Simulation summary

corundum-type gallium oxide, (0001) surface plane, 6.7 Å thin film by DFT (PBE) -> ionisation energy 7.29 eV
ordered In₀.₅Ga₀.₅Se (space group P-3m1), two-dimensional (2D) nanosheet, layer count 1 by PBE0@PBE (remark: doubtful) -> ionisation energy 6.67 eV
cuprite (cuprous oxide), (111) surface plane, 12.1 Å thin film by DFT (PBEsol) -> ionisation energy 4.74 eV [experiment: ionisation energy = 5.62 eV (cuprite, simple cubic, (111) face, 300 K, photoemission with 6 eV laser light)]
CdZnSe2 (space group P3m1), (11-20) surface, 12.4 Å film by r²SCAN+D3(BJ)-ATM -> ionisation energy 5.97 eV
Ga₂Al₄Te₃Se₃, two-dimensional (2D) nanosheet by HSEsol (remark: doubtful) -> ionisation energy 5.84 eV
VTiO₄ (space group P-42₁m), (100) surface plane, 9.1 Å thin film by r2SCAN meta-GGA -> ionisation energy 5.84 eV
LiSi₂N₃ (space group Cmc2₁), (110) surface plane, 4.6 Å thin film by DFT (PBE) -> ionisation energy 5.20 eV
FePTe₃, two-dimensional (2D) nanosheet by DFT (PBE) -> ionisation energy 4.71 eV
wurtzite gallium arsenide, (11-20) surface plane, 6.0 Å thin film by PBE+D4 -> ionisation energy 5.28 eV [experiment: GaAs (F-43m): ionisation energy = 5.56 eV]
Ga3AlAs4 (space group Cm), (010) surface, 6.1 Å film by PBE+D3(BJ) -> ionisation energy 5.37 eV
Mg₂BaP₂ (space group P-3m1), (11-20) surface plane, 6.6 Å thin film by PBE+D4 -> ionisation energy 3.86 eV
Sc4InN5 (space group I4/mmm), (110) surface, 9.1 Å film by revPBE -> ionisation energy 3.52 eV